C10H9NO2 (P21): theory against experiment

Volume. Calculations give 9.405 Å³/atom with rVV10, 9.305 Å³/atom with PET-OMAD-S+D3(BJ) (machine-learned potential), 9.435 Å³/atom with r2SCAN+D3(BJ) and 10.51 Å³/atom with BEEF-vdW. Experiment gives 9.85 Å³/atom (294 K, diffraction).